First-principles data

| formula | symmetry | system | experiment | method | remark | work function [eV] |
|---|---|---|---|---|---|---|
| CoNiGeSi | No. 26 | (010) surface, 5.9 Å film | - | PBEsol | - | 4.4 |
| Fe (elemental iron) | - | slab model of the (001) surface, about 14 Å thick | - | PBE | doubtful | 4.8 |
| merenskyite (palladium ditelluride) | - | (10-10) surface, 17.7 Å film | - | r2SCAN | - | 4.9 |
| W2TiVO8 | Cmmm | (010) surface, 3.4 Å film | - | PBE | doubtful | 4.8 |
| FeB-type hafnium monosilicide | - | (100) surface, 3.5 Å film | - | optB88-vdW | - | 3.4 |
| SbP2 | No. 11 | freestanding sheet, 2 layers | - | LDA | - | 4.5 |
| 1T-titanium(IV) selenide | - | freestanding sheet, 3 layers | - | LDA | - | 5.6 |
| Pt3Ni4 | C2/m | (100) surface, 5.3 Å film | - | PBE | - | 5.2 |
| LaCu2Ge2 | I4/mmm | (100) surface, 6.4 Å film | - | r2SCAN | - | 4.0 |
| Ti2CN | No. 166 | (11-20) surface, 6.0 Å film | - | r2SCAN | - | 3.6 |
| Au | Fm-3m | (111) surface, 11.8 Å film | work function 5.31 eV ((111) face) | PBEsol | - | 5.3 |
| Ga5P4Sb | I-4m2 | (100) surface, 5.9 Å film | - | PBEsol | - | 4.8 |